DFT results

At the PBE+D3(BJ) level, HfTe<sub>2</sub> [P-3m1] shows a cell volume per atom of 28.5 Å^3/atom.
According to PBEsol, InAl<sub>3</sub>S<sub>6</sub> [Cm] has a cell volume per atom of 19.9 Å^3/atom.
According to PET-OMAD-S (machine-learned potential), In3GaSe4 [I-42m] (-0.75% uniaxial strain along [001]) has a cell volume per atom of 25.5 Å^3/atom.
According to r2SCAN+D4, BiSbSTe<sub>2</sub> [R3m] has a cell volume per atom of 30.7 Å^3/atom.
According to LDA, Sc<sub>3</sub>InN<sub>4</sub> [Pm-3m] has a cell volume per atom of 11.2 Å^3/atom.
At the PBEsol level, SrCaTa<sub>2</sub>O<sub>6</sub> [Imm2] ((001) biaxial strain, ε = -2.4%) shows a cell volume per atom of 12.3 Å^3/atom.
According to revTPSS, InGaSb<sub>2</sub> [P3m1] (P = 6 GPa) has a cell volume per atom of 28.7 Å^3/atom.
According to SevenNet-l3i5 (machine-learned potential), TiW<sub>2</sub>NbC<sub>4</sub> [Pmm2] (P = 15 GPa) has a cell volume per atom of 10.1 Å^3/atom.
According to WC, Cu2InGaO4 [P-3m1] has a cell volume per atom of 12.4 Å^3/atom.
At the LDA level, wurtzite GaAs ((0001) biaxial strain, ε = -2.4%) shows a cell volume per atom of 21.3 Å^3/atom. Measurements on unstrained GaAs (F-43m) find a volume of 22.59 Å³/atom (diffraction).
According to PET-OMat-S (machine-learned potential), WMo3N4 [C2/m] (+1.5% uniaxial strain along [010]) has a cell volume per atom of 10.2 Å^3/atom.
At the PBE+U level, Li<sub>2</sub>MnNiO<sub>4</sub> [Imma] shows a cell volume per atom of 8.9 Å^3/atom.
At the PBEsol level, Sn<sub>2</sub>CSi [P-4m2] shows a cell volume per atom of 21.0 Å^3/atom.
At the PBE level, SnPbGeSi<sub>3</sub>N<sub>8</sub> [Pm] shows a cell volume per atom of 12.9 Å^3/atom.
According to PBEsol, InGaBi2 [P-4m2] has a cell volume per atom of 34.8 Å^3/atom.
According to SCAN, NbWMo [P3m1] has a cell volume per atom of 16.3 Å^3/atom.
According to MACE-MPA-0 (machine-learned potential), delafossite AgCoO2 [R-3m] has a cell volume per atom of 11.0 Å^3/atom.
According to PBEsol, CaAgNiP<sub>2</sub> [I-4m2] has a cell volume per atom of 15.9 Å^3/atom.
At the r2SCAN level, AlB2-type TiB<sub>2</sub> shows a cell volume per atom of 8.5 Å^3/atom. In experiments on TiB2 (P6/mmm), the volume is 8.59 Å³/atom (diffraction).
At the PBEsol level, Tl<sub>2</sub>AuCuO<sub>2</sub> [C2/m] shows a cell volume per atom of 21.1 Å^3/atom.
According to PBE, antiperovskite Cr<sub>3</sub>GaN [Pm-3m] ((001) biaxial strain, ε = -3.6%) has a cell volume per atom of 10.6 Å^3/atom.
At the PBE+D3 level, Cu<sub>2</sub>CdSnO<sub>4</sub> [C2/m] ((100) biaxial strain, ε = -1.2%) shows a cell volume per atom of 14.3 Å^3/atom.
According to LDA, GaB<sub>2</sub>N<sub>2</sub>P [P3m1] has a cell volume per atom of 9.5 Å^3/atom.
At the PET-MAD-S 1.6 (machine-learned potential) level, Zr<sub>4</sub>CAs<sub>4</sub> [I4/mmm] shows a cell volume per atom of 26.2 Å^3/atom.
According to PBE+U, BaCrMnO<sub>4</sub> [Pmn2<sub>1</sub>] has a cell volume per atom of 14.3 Å^3/atom.
According to GFN1-xTB (tight binding), Ge<sub>5</sub>Si<sub>9</sub> [R3m] (uniaxial strain ε = -1.5% along [0001]) has a cell volume per atom of 22.6 Å^3/atom.
According to r2SCAN, Ga<sub>2</sub>HfZrP<sub>4</sub>F<sub>2</sub> [Imm2] has a cell volume per atom of 19.1 Å^3/atom.
According to PET-MAD-S 1.6+D3(BJ) (machine-learned potential), PbSiP<sub>2</sub> [R3m] has a cell volume per atom of 26.6 Å^3/atom.
According to PBEsol, MgAgInSn [F-43m] has a cell volume per atom of 22.1 Å^3/atom.
At the PET-MAD-S 1.6 (machine-learned potential) level, HfZrN2 [P-6m2] shows a cell volume per atom of 11.8 Å^3/atom.
According to PBEsol, NaInS<sub>2</sub> [R-3m] has a cell volume per atom of 20.7 Å^3/atom. In experiments on NaInS2 (R-3m), the volume is 20.76 Å³/atom (diffraction).
At the PET-OMat-S (machine-learned potential) level, siderite (FeCO<sub>3</sub>) (uniaxial strain ε = -3% along [1-100]) shows a cell volume per atom of 10.1 Å^3/atom. Experiment gives unstrained FeCO3 (R-3c) a volume of 9.75 Å³/atom (diffraction).